Calculated properties

[PBEsol] SeZn(110) slab, 6.0 Å thick film: valence band maximum below the vacuum level = 5.66 eV [measured: ionisation energy 6.82 eV ((110) face)]